{"compound": "Al2Ga2P2AsSb", "space_group": "Cm", "system": "-0.5% biaxial strain in the (100) plane", "method": "PBEsol", "maximum first-shell As–neighbour separation r_max [Å]": 2.475, "ε⊥ (normal to the (100) plane) [%]": 0.256}
{"compound": "tetragonal ScInN₂", "space_group": "P4/mmm", "method": "PBEsol", "bulk modulus [GPa]": 194}
{"compound": "LiTaO3", "space_group": "R-3c", "system": "+1% uniaxial strain along [0001]", "method": "HSE06@PBE", "remark": "doubtful: the step to a band edge, which was taken from another method's bands, may not hold here", "theoretical VBM–CBM gap [eV]": 5.17, "experiment": "unstrained LiTaO3 (R3c): band gap 4.8 eV"}
{"compound": "CoPdNi", "space_group": "P3m1", "method": "MACE-MPA-0 (machine-learned potential)", "formation energy [eV per atom]": 0.08}
{"compound": "tetragonal PtHg₂", "space_group": "P4/mmm", "system": "uniaxial strain ε = +1.5% along [110]", "method": "PBEsol", "density of electronic states g(E) within roughly 0.2 eV on either side of the Fermi level [states/eV per atom]": 0.332, "mean Fermi velocity ⟨vF⟩ [10⁵ m/s]": 9.199, "energy difference ΔE with respect to the unstrained lattice [meV per atom]": 0.480, "uniaxial tensile stress (negative in compression) [GPa]": 0.430}
{"compound": "rhombohedral Ta₂Nb₂WP₅", "space_group": "R3̄m", "method": "PBEsol", "formation energy [eV per atom]": -0.41}
{"compound": "cubic diamond (C)", "system": "external pressure of 6 GPa", "method": "GFN1-xTB (tight binding)", "average volume per atom [Å³/atom]": 5.5, "experiment": "C (Fd-3m) at ambient pressure: volume 5.67 Å³/atom (323 K, diffraction)"}
{"compound": "tetragonal Mo₃P", "space_group": "I4̄2m", "system": "uniaxial strain ε = -2.25% along [001]", "method": "AM05", "density of electronic states g(E) within roughly 0.4 eV on either side of the Fermi level [states/eV per atom]": 0.683}
{"compound": "tetragonal Fe₂Co₃Ga", "space_group": "P4/mmm", "system": "under biaxial strain of +1.5% in the (100) plane", "method": "PBE", "net magnetization [μ_B/atom]": 1.58}
{"compound": "rhombohedral Ti₂S₃Te", "space_group": "R3̄m", "method": "PBEsol", "formation energy [eV per atom]": -1.16}
{"compound": "Li2NbBiO6", "space_group": "R3", "system": "-1% biaxial strain in the (0001) plane", "method": "PBE", "hole effective mass (harmonic mean over directions) [m₀]": 1.987}
{"compound": "SnSiO4", "space_group": "Pnc2", "method": "HSE06@PBE", "theoretical lowest direct bandgap [eV]": 4.351}